| Compound | Symmetry | Theory | Result | experiment |
|---|---|---|---|---|
| NbScO4 | P-4m2 | SevenNet-0 (machine-learned potential) | volume 10.7 Å3/atom | - |
| delafossite RhCuO2 | - | LDA (VWN) | calculated bandgap energy 0.66 eV | optical gap 1.9 eV (roughly, at an unstated temperature, by diffuse reflectance, on a powder) |
| NiPdSi2 | Pmn2_1 | PET-OMat-S (machine-learned potential) | lowest q = 0 optical phonon frequency ν_opt (minus sign if imaginary) 101.6 1/cm | - |
| BaSrF4 | P4/mmm | PBE | static dielectric constant 8.5 | - |